compound, space group, system, method, remark, result, observed
Cd2Mg2S3Te, Pmmm, at a pressure of 8 GPa, PBEsol, -, average volume per atom 19.0 A^3/atom, -
Pb2TiSnO6, Pmm2, -, SevenNet-0 (machine-learned potential), -, wavenumber of the lowest-lying optical phonon at the Brillouin zone centre (negative if imaginary) -27.09 cm⁻¹, -
Al3GaO6, R3, -, PBE0, -, "theoretical direct gap E_g,dir 7.211 eV", "Al3GaO6 (alloy, R-3c): band gap = 7.88 eV (film, XPS energy-loss onset)"
Pd3Ru3GeSi2, P-6, -, MACE-MPA-0 (machine-learned potential), without LO-TO splitting, highest Γ-point phonon frequency 356 cm⁻¹, -
HfO2, C2/m, -, SevenNet-0+D3(BJ) (machine-learned potential), -, enthalpy of formation -3.57 eV atom⁻¹, "HfO2 (monoclinic, P21/c): formation enthalpy = -1144.7 kJ/mol (298 K)"
α-WC, -, -, PBEsol, -, lattice parameter along the a axis 2.901 Å; unit-cell edge length c 2.831 Å; theoretical density 15.76 g/cm3; avg. NN distance r_NN 2.193 Å; shortest interatomic distance involving W 2.193 Å, "a = 2.906, c = 2.837 Å (X-ray diffraction), density = 15.7 g/cm³ (simple hexagonal)"
Cs2NaMnF6, Fm-3m, -, WC, -, "near-Fermi-level density of states (DOS, window half-width ≈ 0.2 eV) 0.494 states/eV per atom; spin polarization ratio near the Fermi energy 100 %; maximum local spin moment 3.589 μ_B", -
BiFeSe3, R3m, -, PBEsol, -, average volume per atom 23.3 A^3/atom, -
LaAlRu, Imma, -, LAK, -, theoretical bandgap 0.00 eV, -
BaFe2PbO6, P4/mmm, -, RPBE, doubtful, "near-Fermi-level density of states (DOS, window half-width ≈ 0.2 eV) 0.226 states/eV per atom; spin polarization ratio near the Fermi energy -15.06 %", -
Ga3Al3NP5, Cm, under uniaxial strain of +3% in the [010] direction, PBE0@PBE, -, "theoretical direct gap E_g,dir 1.224 eV", -
fluorite-type CoSi2, Fm-3m, at 4 GPa, WC, -, "near-Fermi-level density of states (DOS, window half-width ≈ 0.2 eV) 0.329 states/eV per atom; average electron speed at the Fermi level 7.734 10⁵ m/s", -